NiCo2Ge2 (Pmma), As substituting for Ge (9-fold site), 1 in 12 | HSEsol | average DOS within approximately ±0.4 eV of the Fermi level 0.377 states/eV per atom
AuCaCuGe2 (I-4m2, No. 119), neutral missing Cu atom, periodic cell with 25 atoms | r2SCAN | average DOS within approximately ±0.4 eV of the Fermi level 0.340 states/eV per atom
AlTe2Zr6 (P31m, No. 157), neutral interstitial Al, periodic cell with 27 atoms | HISS | average DOS within approximately ±0.4 eV of the Fermi level 0.473 states/eV per atom
Co5FeNi12 (Cmmm, No. 65), neutral missing Co atom (site 2 of 3), periodic cell with 36 atoms | PBEsol | average DOS within approximately ±0.4 eV of the Fermi level 1.174 states/eV per atom | spin polarization near EF -58.74 % | net μ_spin per cell 35.59 Bohr magnetons | largest on-site spin moment 2.671 Bohr magnetons
C7Nb3Ta4 (R-3m, No. 166), Ti-on-Ta substitution (site 1 of 2), 8.33% Ti doping | vdW-DF | average DOS within approximately ±0.4 eV of the Fermi level 0.338 states/eV per atom
MoRh7 (Fm-3m, No. 225), neutral missing Rh atom (next to 2 Mo and 10 Rh), periodic cell with 32 atoms | HSE06 | average DOS within approximately ±0.4 eV of the Fermi level 0.782 states/eV per atom
AlB2-type B2Cr | PBEsol | average DOS within approximately ±0.4 eV of the Fermi level 0.749 states/eV per atom | spin polarization near EF 43.53 % | largest on-site spin moment 0.576 Bohr magnetons [measured: ordered moment 0.5 μB (hexagonal C32 (AlB2-type), single crystal, for Cr, neutron scattering)]
BaRh2Zn (R-3m, No. 166), Ag-on-Rh substitution, 6.25% Ag doping | PBEsol | average DOS within approximately ±0.4 eV of the Fermi level 0.642 states/eV per atom
AlCMoNb (P6_3mc, No. 186) | r2SCAN | average DOS within approximately ±0.4 eV of the Fermi level 0.433 states/eV per atom
Ba4Br2PdPt (P2/m, No. 10), neutral interstitial Br, periodic cell with 32 atoms | vdW-DF3-opt2 | average DOS within approximately ±0.4 eV of the Fermi level 0.506 states/eV per atom
Ba2Ir3O8 (C2/m, No. 12), neutral interstitial Ir, periodic cell with 26 atoms | LDA (remark: doubtful: the average over energy may be far from the value at the Fermi level itself, and can even change the other way) | average DOS within approximately ±0.4 eV of the Fermi level 0.444 states/eV per atom
Al3InN3P (P3m1, No. 156) | mBEEF | average DOS within approximately ±0.4 eV of the Fermi level 0.060 states/eV per atom